C12H28BrN (I-4): theory against experiment

Volume
- calculated, r2SCAN+rVV10: 8.17 Å³/atom
- lab: 8.61 Å³/atom (150 K, diffraction)